DFT results

PBEsol predicts that cubic perovskite SrIrO3 [Pm-3m] has a ΔH<sub>f</sub> of -1.58 eV per atom.
PBEsol predicts that AlIn<sub>2</sub>AsSb<sub>2</sub> [F222] (under biaxial strain of -3% in the (001) plane) has an electronic density of states near the Fermi level (within about 0.2 eV) of 0.416 states/eV per atom and a half-trace of the in-plane stress tensor (compression negative) of -3.907 GPa.
PBE predicts that GeSiN<sub>2</sub>O [Cc] (under biaxial strain of +1.5% in the (100) plane) has a cell volume per atom of 13.5 Å³ per atom.
PBE gives ordered Ta<sub>0.25</sub>Nb<sub>0.75</sub>N [C2/m] a ΔH<sub>f</sub> of -1.06 eV per atom.
PET-OMAD-S (machine-learned potential) gives ordered Mg<sub>0.5</sub>Zn<sub>0.5</sub>O [P3m1] an energy difference ΔE with respect to the C2/m phase of 5.76 meV atom⁻¹.
PBEsol gives ordered Ge<sub>0.25</sub>Si<sub>0.75</sub> [Pmm2] a distance from Si to its farthest first-shell neighbor of 2.399 Å.
LAK predicts that FeBi<sub>2</sub>ScO<sub>6</sub> [R3] has a largest atomic spin magnetic moment of 4.131 Bohr magnetons.
WC predicts that CeNiAs [P63/mmc] has a magnetization M of 0.00 μB per atom.
LDA gives Sn<sub>2</sub>Ba<sub>3</sub>As<sub>4</sub> [P2<sub>1</sub>/c] (ε_[001] = +1.2%, uniaxial) a reciprocal of the direction-averaged inverse hole effective mass of 1.128 m0, an E(ε) − E(0) of 0.683 meV atom⁻¹ and a uniaxial normal stress (compression negative) of 0.599 GPa.
PBE+U predicts that AlCoNa<sub>2</sub>F<sub>7</sub> [Imma] has a lattice parameter a of 7.171 Å, a lattice parameter b of 10.28 Å and a cell length c of 7.464 Å.
PBE gives IrPt [R-3m] a ΔH<sub>f</sub> of 0.08 eV per atom.
LDA predicts that Co3PdSi4 [R3] has an electronic density of states near the Fermi level (within about 0.2 eV) of 0.431 states/eV per atom.
PBEsol predicts that Al<sub>2</sub>ScGaO<sub>6</sub> [Imm2] (remark: without LO-TO splitting) has a highest phonon wavenumber at q = 0 (without LO–TO splitting) of 766 cm⁻¹.
SevenNet-0 (machine-learned potential) gives ZnSiO3 [Ibam] (started as Ibam) a cell volume per atom of 14.4 Å³ per atom. When ZnSiO3 (C2/c) is measured, the volume is 11.05 Å³/atom (diffraction).
PET-MAD-S 1.6 (machine-learned potential) gives Ti<sub>2</sub>ZrPb<sub>3</sub>O<sub>9</sub> [Pmm2] (under biaxial strain of +1% in the (100) plane) a cell volume per atom of 13.7 Å³ per atom.
rev-vdW-DF2 gives FeSbSe<sub>4</sub> [P-6m2] a magnetization M of 0.30 μB per atom.
RPBE gives MnFeCo2Ni4 [Pmm2] an electronic density of states near the Fermi level (within about 0.2 eV) of 0.846 states/eV per atom, a spin polarization near the Fermi level of -42.05 % and a largest atomic spin magnetic moment of 3.217 Bohr magnetons.
PBEsol gives Pb2HfZrO6 [I4mm] a CBM effective mass of 0.32 m0.
r2SCAN+rVV10 predicts that PbSb2Te4 [R-3m] (+4.5% biaxial strain in the (0001) plane, other dimensions held) has a theoretical VBM–CBM gap of 0.50 eV.
PBE gives TiSnPb<sub>2</sub>O<sub>6</sub> [P4mm] (remark: doubtful: it includes the strain energy of another functional's geometry) an energy difference ΔE with respect to the Pmm2 phase of -10.71 meV atom⁻¹.
HSE06@PBE predicts that ordered Cd<sub>0.625</sub>Zn<sub>0.375</sub>S<sub>0.875</sub>Se<sub>0.125</sub> [P3m1] has a theoretical VBM–CBM gap of 1.50 eV.
rev-vdW-DF2 gives an ultrathin sheet of InSbSe<sub>3</sub> (remark: doubtful) an ionisation energy of 5.54 eV.
SevenNet-0 (machine-learned potential) gives AlGaO<sub>3</sub> [Imma] a cell volume per atom of 9.4 Å³ per atom.
PBEsol gives Ni<sub>6</sub>CoPt [P4/mmm] a magnetization M of 0.72 μB per atom.